DFT results

Formula & Space group & System & Theory & Remark & Result & lab value \\
\hline
InGaN2 & R3m, no. 160 & neutral N monovacancy (V_N) (next to 3 Ga and 1 In), 28-atom supercell, referenced to the pure elements & PET-OMat-S (machine-learned potential) & - & E_form 1.82 eV & - \\
Zr2CS MAX phase & - & - & r²SCAN & - & density of states within about 0.4 eV of the Fermi energy 0.230 states/eV per atom & - \\
(001)-oriented scheelite-type PbWO4 surface & - & slab thickness = 5.8 Å & LDA & - & surface energy per unit area 0.42 J/m^2 & - \\
AlBP2 & C2/m, no. 12 & Ge dopant on a P site (Ge_P) (next to 1 Al, 2 B and 1 P), 1 out of 24 & rVV10 & - & substitution energy E_sub 0.86 eV & - \\
Li3Au & Fm-3m, no. 225 & neutral Au monovacancy (V_Au), supercell size: 32 atoms, chemical potential limit: Au-rich & rSCAN & doubtful: it includes the strain energy of another functional's geometry & E_form 1.93 eV & - \\
Mo2S3Se & P-6m2 & neutral S vacancy (site 1 of 3), 36-atom cell, from the pure elements & MACE-MPA-0 (machine-learned potential) & doubtful: it includes the strain energy of another functional's geometry & E_form 2.38 eV & - \\
CoCuSn2 & P-3m1 & neutral Cu-on-Co antisite, 36-atom cell, from the pure elements & PBEsol & - & E_form -0.01 eV & - \\
LaAu2Si2 & I4/mmm, no. 139 & neutral antisite Si on the Au sublattice (Si_Au), supercell size: 25 atoms & revPBE & - & density of states within about 0.4 eV of the Fermi energy 0.280 states/eV per atom & - \\
(110)-oriented NaCl-type CsCl surface & - & slab thickness = 17.5 Å & PBE & - & surface energy per unit area 0.18 J/m^2 & - \\
ZnCoBr4 & - & freestanding sheet & PBEsol & - & magnetic moment per atom 0.50 Bohr magnetons per atom & - \\
(11-20)-oriented SrAlGe surface & P-6m2, no. 187 & slab thickness = 4.3 Å & LDA & doubtful: it includes the strain energy of another functional's geometry & surface energy per unit area 0.97 J/m^2 & - \\
NiCu2 & Immm & (001) surface, 11.2 Å film & PBEsol & - & work function φ 4.70 eV & - \\
(110)-oriented α′-CoFe surface & - & slab thickness = 12.1 Å & r²SCAN & - & magnetic moment per atom 2.38 Bohr magnetons per atom & - \\
(11-20)-oriented HfZrSe4 surface & R-3m, no. 166 & slab thickness = 9.9 Å & PET-OMat-S (machine-learned potential) & - & surface energy per unit area -0.37 J/m^2 & - \\
Mn3Cu2AuSn2 & Pm & - & AM05 & doubtful: it includes the strain energy of another functional's geometry & mixing enthalpy with respect to Amm2 Mn3Cu3Sn2 and Amm2 Mn3Au3Sn2 -2.072 meV/atom & - \\
D024 HfPt3 & P63/mmc & Nb substituting for Hf (site 1 of 2), 1 in 8 & r2SCAN+rVV10 & - & density of states within about 0.4 eV of the Fermi energy 0.244 states/eV per atom & - \\
AlCl3 & C2/m, no. 12 & freestanding sheet, 1L nanosheet & LDA & - & electron affinity (EA) 2.37 eV & - \\
(001)-oriented Ta2C surface & Pbcn, no. 60 & slab thickness = 8.1 Å & WC & - & density of states within about 0.2 eV of the Fermi energy 0.734 states/eV per atom & - \\
Zr2Ti3N5 & I4/mmm, no. 139 & C dopant on a N site (C_N) (next to 1 Ti and 5 Zr), 20% C doping & r²SCAN & - & density of states within about 0.4 eV of the Fermi energy 0.382 states/eV per atom & - \\
TlTaS3 & Pnma & (010) surface, 6.9 Å film & rev-vdW-DF2 & - & calculated energy band gap 2.03 eV & bulk TlTaS3 (Pnma): optical gap = 0.78 eV (at an unstated temperature) \\
beta-Si3N4 & - & C dopant on a N site (C_N) (site 1 of 2), 1 out of 16 & HSE06@PBE & - & calculated width of the largest electronic gap close to E_F 2.495 eV; calculated energy gap between occupied and unoccupied states 1.674 eV; total magnetic moment per cell 1 μ_B; maximum site-projected spin moment 0.227 μ_B & undoped Si3N4 (amorphous): band gap = 5.0 eV (stoichiometric) \\
Cd6SSe5 & P3m1 & As substituting for Se (site 3 of 5), 1 in 15 & PBEsol & - & a-axis lattice constant 4.261 Å; c lattice constant 21.07 Å; average nearest-neighbor distance at the 4-coordinate dopant site 2.580 Å; volume change per atom -0.160 % & - \\
In4Se3S & Pm & - & r2SCAN+D3(BJ) & - & a-axis lattice constant 6.901 Å; lattice parameter b 3.986 Å; c lattice constant 8.684 Å; theoretical density 5.249 g/cm3; mean NN distance 2.600 Å; lattice angle β of the conventional cell 105.3 degrees & - \\
MoO3-II & - & vanadium dopant on a Mo site, 1 out of 8 & rev-vdW-DF2 & - & a-axis lattice constant 3.847 Å; lattice parameter b 3.699 Å; c lattice constant 7.314 Å; average nearest-neighbor distance at the 4-coordinate dopant site 1.796 Å; volume change per atom -0.697 % & - \\